crystal & space group & system & theory & ΔHf [eV/atom] & measured \\
\hline
Sr2TaNbN2O4 & P4bm, #100 & - & MACE-MPA-0 (machine-learned potential) & -2.40 & - \\
NbPd2Al & P4/mmm, #123 & - & r2SCAN & -0.63 & - \\
HfNbSi2C4 & P3m1, #156 & - & r2SCAN & -0.13 & - \\
HfAlNbN3 & P-3m1, #164 & P-3m1 atomic arrangement with 33% mixed pairs & PET-OMAD-S (machine-learned potential) & -1.40 & - \\
Pd2AsTe3 & P-3m1 & - & PET-OMat-S (machine-learned potential) & -0.26 & - \\
B7N4P3 & I-4m2, #119 & - & PET-MAD-S 1.6 (machine-learned potential) & -0.56 & - \\
orthorhombic CaZrO3 & Pnma & - & r2SCAN & -3.64 & formation enthalpy = -1776 kJ/mol (powder, 298.15 K, hydrofluoric acid solution calorimetry) \\
Au2CdSnS4 & I-42m & - & PBEsol & -0.21 & - \\